Calculated properties

HSE06 hybrid DFT predicts that BiAgP2Se6 (R3) has a theoretical electronic band gap of 2.36 eV. Experiment gives BiAgP2Se6 (R-3) a band gap of 1.44 eV (single crystal, optical transmission). GW (G₀W₀@HSE06) predicts that PNO4 (P21/c) (start: HSE06) has a theoretical electronic band gap of 5.92 eV. r2SCAN meta-GGA gives BiPtMg (F-43m) a theoretical electronic band gap of 0.00 eV. HSE06 hybrid DFT gives RuSc2Te2 (I-42d) a theoretical electronic band gap of 0.00 eV. r2SCAN+rVV10 predicts that ErOI (P4/nmm) (remark: 4f levels left out) has a theoretical electronic band gap of 3.78 eV. HSE06 hybrid DFT predicts that CrCsI3 (C2/c) has a theoretical electronic band gap of 2.22 eV. r2SCAN+U gives ULi3O4 (Pm-3m) a theoretical electronic band gap of 0.57 eV. r2SCAN+rVV10 predicts that MgSiTe3 (Fdd2) has a theoretical electronic band gap of 0.79 eV. HSE06 hybrid DFT gives Tl2SbF5 (P4mm) a theoretical electronic band gap of 4.63 eV. DD-r2SCANH with spin-orbit coupling gives RbCdCO3F (P-6m2) a theoretical electronic band gap of 5.92 eV. As measured, it has an optical gap of 5.05 eV (powder, diffuse reflectance). HSE06 hybrid DFT predicts that PtCdF6 (R-3) has a theoretical electronic band gap of 4.45 eV. HSE06 hybrid DFT gives PdS2 (Pbca) a theoretical electronic band gap of 1.78 eV. Experimentally, PdS2 (Pbca) has a band gap of 0.8 eV (powder, upper end of quoted experimental range 0.7-0.8 eV). r2SCAN+rVV10 predicts that MgZnGeTe3 (R3m) has a theoretical electronic band gap of 1.54 eV. HSE06 hybrid DFT gives SrMgGe (Pnma) a theoretical electronic band gap of 0.37 eV. HSE06 hybrid DFT predicts that Pb2Li2Te3 (P-3m1) has a theoretical electronic band gap of 1.72 eV. r2SCAN meta-GGA gives Tl2GeF6 (R3) a theoretical electronic band gap of 5.19 eV. DD-r2SCANH with spin-orbit coupling gives Ga2CaSiO6 (C2) a theoretical electronic band gap of 6.91 eV. HSE06 hybrid DFT predicts that CaLi2SiO4 (Pmn21) has a theoretical electronic band gap of 6.84 eV. r2SCAN+rVV10 predicts that Ca2Pd4Zn3Al3 (P6/mmm) has a theoretical electronic band gap of 0.00 eV. DD-r2SCANH with spin-orbit coupling predicts that SrCsPS4 (Pnma) has a theoretical electronic band gap of 4.80 eV. r2SCAN meta-GGA gives PbTeO3 (P41) a theoretical electronic band gap of 3.03 eV. r2SCAN+rVV10 gives IrYC (Pmmm) a theoretical electronic band gap of 0.00 eV. evGW0 predicts that InPS4 (I-4) has a theoretical electronic band gap of 3.88 eV. When InPS4 (I-4) is measured, the band gap is 3.44 eV. HSE06 hybrid DFT gives BiGeSbO6 (P312) a theoretical electronic band gap of 3.74 eV. HSE06 hybrid DFT gives NaNH2 (C2/c) a theoretical electronic band gap of 3.87 eV. HSE06 hybrid DFT predicts that SnLi2TeO6 (R3) has a theoretical electronic band gap of 3.83 eV. Experiment gives SnLi2TeO6 (Pnn2) a band gap of 4.0 eV. HSE06 hybrid DFT gives InBiSe2I (R3m) a theoretical electronic band gap of 1.48 eV. HSE06 hybrid DFT predicts that KBi2VO6 (R3) has a theoretical electronic band gap of 2.69 eV. PBE0 predicts that LuAlB2O6 (R-3) has a theoretical electronic band gap of 8.55 eV. DD-r2SCANH with spin-orbit coupling predicts that Mo3Zn2O8 (P63mc) has a theoretical electronic band gap of 3.16 eV. When it is measured, the band gap is 1.75 eV (polar hexagonal A2Mo3O8 (kamiokite type), single crystal, optical transmittance). DD-r2SCANH with spin-orbit coupling predicts that W4Sr7O19 (C2) has a theoretical electronic band gap of 5.16 eV. HSE06 hybrid DFT gives ScHO (P21/c) a theoretical electronic band gap of 4.76 eV.